Calculated properties

compound & symmetry & system & method & atomic volume [Å^3/atom] & experimental value \\
\hline
TiCrCo$_{2}$Sb$_{2}$ & R3m, No. 160 & - & PBEsol & 16.1 & - \\
Na$_{2}$Mg$_{2}$CTe & Pmm2, No. 25 & - & PBEsol & 23.9 & - \\
BaIn2SbP & P63mc & - & MACE-MPA-0 (machine-learned potential) & 33.0 & - \\
GaAl$_{5}$As$_{6}$ & P3m1, No. 156 & - & LDA & 22.3 & - \\
TiNi & P4/nmm & - & PET-OMAD-S (machine-learned potential) & 13.1 & TiNi (P21/m): volume = 13.73 Å³/atom (diffraction) \\
zinc-blende GaSb & F-43m & at 2 GPa & r2SCAN & 27.8 & - \\
La$_{2}$PtAlSn$_{2}$ & Imm2, No. 44 & (001) biaxial strain, ε = +2.4% & PBE & 27.7 & - \\
In$_{4}$PAs$_{2}$Sb & Pmm2, No. 25 & - & PET-OMat-S+D3(BJ) (machine-learned potential) & 29.3 & - \\
CdZnSeTe & Pm & -1% biaxial strain in the (001) plane & Stillinger-Weber (force field) & 27.6 & - \\
Ta$_{2}$W$_{3}$ & Fmmm, No. 69 & - & EAM (force field) & 16.6 & - \\
Hg$_{2}$ZnTe$_{3}$ & P3m1, No. 156 & - & r2SCAN & 33.0 & - \\
NiCu$_{3}$Al & R3m, No. 160 & - & PET-OMat-S (machine-learned potential) & 12.2 & - \\
Cd$_{3}$Sn$_{2}$ZnO$_{6}$ & P4mm, No. 99 & - & LDA & 15.0 & - \\
gamma-copper monobromide & F-43m, No. 216 & - & GFN1-xTB (tight binding) & 24.5 & volume = 23.09 Å³/atom (diffraction) \\
Ga3AlP3Sb & P3m1 & - & MACE-MPA-0 (machine-learned potential) & 23.1 & - \\
HfTi$_{3}$Si$_{4}$ & Pm, No. 6 & (001) biaxial strain, ε = -0.5% & PBEsol & 15.0 & - \\
Ba2LuNbO6 & Fm-3m & - & PET-OMat-S (machine-learned potential) & 15.1 & - \\
Li$_{2}$HfMoO$_{6}$ & R3, No. 146 & - & PET-OMat-S (machine-learned potential) & 11.6 & - \\
GaAl2P2As & Cm & +1% biaxial strain in the (001) plane & SevenNet-0 (machine-learned potential) & 22.0 & - \\
KBiS2 & R-3m & - & PBE & 27.9 & volume = 27.18 Å³/atom (293 K, diffraction) \\
Ge$_{2}$BiSb$_{3}$Te$_{8}$ & R3m, No. 160 & (0001) biaxial strain, ε = -0.75% & optB88-vdW & 33.3 & - \\
1T-hafnium(IV) sulfide & - & - & optB88-vdW & 22.3 & - \\
PbGeSSe & Pmc2$_{1}$, No. 26 & - & PBEsol & 23.5 & - \\
Sr$_{3}$Si$_{2}$Sb$_{4}$ & C2/c, No. 15 & - & r2SCAN & 32.9 & - \\